DFT results

| Crystal | Symmetry | System | Theory | Result | lab value |
|---|---|---|---|---|---|
| HfVTi2O8 | Cmmm | +1.6% uniaxial strain along [100] | LDA+U | net magnetic moment μ 0.08 μ_B/atom | - |
| CuAlCr4S8 | F-43m | -1% biaxial strain in the (111) plane | PBE | largest local magnetic moment (spin contribution) 2.892 μB; E_strain 2.048 meV atom⁻¹; average of the two in-plane principal stresses (tension taken as positive) -1.746 GPa | unstrained CuAlCr4S8 (F-43m): ordered moment 2.2 μB (for Cr, 2 K, powder neutron diffraction) |